Simulation summary

| crystal | space group | case | theory | remark | result | experiment |
|---|---|---|---|---|---|---|
| B1 titanium carbide | - | - | revPBE | - | DOS within ~0.2 eV of EF 0.147 states/eV per atom | - |
| Ni4SiGe3 | Pm | +1.2% shear strain between [001] and [100] | PBE | - | DOS within ~0.2 eV of EF 0.284 states/eV per atom | - |
| trigonal PbSi2C2Sn | P3m1 | lattice fixed to that of GeSi2C2Sn | PBE | - | DOS within ~0.2 eV of EF 0.258 states/eV per atom | - |
| monoclinic CoPdNi2Ge4 | Pm | - | PBE | - | DOS within ~0.2 eV of EF 0.326 states/eV per atom | - |
| monoclinic Ti2GeSi3 | C2 | - | LDA | - | DOS within ~0.2 eV of EF 0.363 states/eV per atom | - |
| AgGaSn | I4mm | +2% biaxial strain in the (001) plane, other dimensions held | LDA | - | DOS within ~0.2 eV of EF 0.441 states/eV per atom | - |
| orthorhombic ScTaB2 | Pmn21 | +0.75% (010) biaxial strain | LDA | - | DOS within ~0.2 eV of EF 0.524 states/eV per atom | - |
| bcc cobalt | - | - | PBE | - | DOS within ~0.2 eV of EF 1.465 states/eV per atom; ⟨vF⟩ 3.286 10⁵ m/s; spin polarization P close to the Fermi level -79.66 %; largest on-site spin moment 1.800 Bohr magnetons | Co (Im-3m): ordered moment 1.7 μB (film, for Co) |
| Ti2PdNiSi4 | Pm | +6.75% shear strain between [010] and [001] | PBEsol | - | DOS within ~0.2 eV of EF 0.336 states/eV per atom; E_strained − E_unstrained 21.89 meV per atom; σ_shear 7.209 GPa | - |
| rhombohedral VTiCN | R3m | - | PBEsol | - | DOS within ~0.2 eV of EF 0.409 states/eV per atom; ⟨vF⟩ 4.402 10⁵ m/s | - |
| cubic SnGe | F-43m | - | PBE | doubtful | DOS within ~0.2 eV of EF 0.041 states/eV per atom | - |
| cuprostibite (dicopper antimonide) | - | -0.5% [110] uniaxial strain | PBEsol | - | DOS within ~0.2 eV of EF 0.286 states/eV per atom; E_strained − E_unstrained 0.111 meV per atom; uniaxial normal stress (compression negative) -0.438 GPa | - |
| tetragonal In2GaP2Sb | I4mm | - | SCAN | - | DOS within ~0.2 eV of EF 0.512 states/eV per atom | - |
| cubic LiPd2Zn | Fm-3m | - | PBE | - | DOS within ~0.2 eV of EF 0.179 states/eV per atom; ⟨vF⟩ 10.18 10⁵ m/s; Drude ħω_p (rms average over x, y and z) 6.107 eV; orientationally averaged ρλ figure of merit 13.99 10⁻¹⁶ Ω m² | - |
| ZrVN2 | P-3m1 | -4.5% biaxial strain in the (0001) plane | PBEsol | - | DOS within ~0.2 eV of EF 0.538 states/eV per atom; ⟨vF⟩ 3.863 10⁵ m/s; E_strained − E_unstrained 61.70 meV per atom; average in-plane normal stress (+ tensile, − compressive) -23.70 GPa | - |
| orthorhombic TaNbRu2Co2 | Imm2 | -1% [010] uniaxial strain | PBEsol | - | DOS within ~0.2 eV of EF 1.344 states/eV per atom; E_strained − E_unstrained 1.345 meV per atom; uniaxial normal stress (compression negative) -2.970 GPa | - |
| monoclinic OsCoSb4 | P2/m | +1% (001) biaxial strain | LDA | doubtful | DOS within ~0.2 eV of EF 0.192 states/eV per atom | - |
| LiSi2 | P-3m1 | - | PBE | - | DOS within ~0.2 eV of EF 0.397 states/eV per atom; ⟨vF⟩ 5.459 10⁵ m/s | - |
| cubic PtPd | Pm-3m | lattice fixed to that of CoPd | revPBE | - | DOS within ~0.2 eV of EF 0.999 states/eV per atom; ⟨vF⟩ 5.660 10⁵ m/s | - |
| WP | P-6m2 | -1.5% biaxial strain in the (0001) plane | PBE | - | DOS within ~0.2 eV of EF 0.354 states/eV per atom; ⟨vF⟩ 7.260 10⁵ m/s; E_strained − E_unstrained 8.259 meV per atom; average in-plane normal stress (+ tensile, − compressive) -6.294 GPa | - |
| RuNiAl4 | R-3m | - | r²SCAN | - | DOS within ~0.2 eV of EF 0.528 states/eV per atom | - |
| Bh-ordered CoPt | - | at a pressure of 4 GPa | WC | - | DOS within ~0.2 eV of EF 0.966 states/eV per atom; ⟨vF⟩ 3.744 10⁵ m/s; spin polarization P close to the Fermi level -62.83 %; largest on-site spin moment 1.904 Bohr magnetons | CoPt (CuAuI type, P4/mmm) at ambient pressure: ordered moment 1.6 μB (for Co, atomically ordered) |
| orthorhombic HfZr2TiSi4 | Pmm2 | at a pressure of 9 GPa | WC | - | DOS within ~0.2 eV of EF 0.470 states/eV per atom | - |
| Fe2Co7Pt | P3m1 | - | PBEsol | - | DOS within ~0.2 eV of EF 1.062 states/eV per atom; spin polarization P close to the Fermi level -65.38 %; largest on-site spin moment 2.486 Bohr magnetons | - |
| trigonal barium disilicide | - | - | LDA | - | DOS within ~0.2 eV of EF 0.370 states/eV per atom | - |
| tetragonal Fe4CoPt3 | I4/mmm | - | PBE | - | DOS within ~0.2 eV of EF 0.832 states/eV per atom; spin polarization P close to the Fermi level -60.62 %; largest on-site spin moment 2.834 Bohr magnetons | - |
| trigonal YbGeP2 | P3m1 | lattice fixed to that of EuGeP2 | r²SCAN | doubtful | DOS within ~0.2 eV of EF 0.185 states/eV per atom | - |
| calcite-type FeBO3 | R-3c | +0.8% uniaxial strain along [0001] | PBEsol | not the ground state | DOS within ~0.2 eV of EF 0.741 states/eV per atom; spin polarization P close to the Fermi level -41.01 %; largest on-site spin moment 3.871 Bohr magnetons; E_strained − E_unstrained 0.182 meV per atom; uniaxial normal stress (compression negative) 1.327 GPa | unstrained FeBO3 (R-3c): ordered moment 4.7 μB (for Fe, 77 K) |
| hexagonal MoReSe4 | P-6m2 | - | LDA | - | DOS within ~0.2 eV of EF 0.621 states/eV per atom; spin polarization P close to the Fermi level 2.95 %; largest on-site spin moment 0.127 Bohr magnetons | - |
| cubic Ba2InReO6 | Fm-3m | - | LAK | - | DOS within ~0.2 eV of EF 0.438 states/eV per atom; spin polarization P close to the Fermi level 100 %; largest on-site spin moment 1.756 Bohr magnetons | - |
| cubic TiMo2Al | Fm-3m | lattice fixed to that of TiRu2Al | r²SCAN | - | DOS within ~0.2 eV of EF 1.161 states/eV per atom; ⟨vF⟩ 3.777 10⁵ m/s | - |
| trigonal Au2CdGeO4 | P-3m1 | - | PBE+D3(BJ) | - | DOS within ~0.2 eV of EF 0.547 states/eV per atom | - |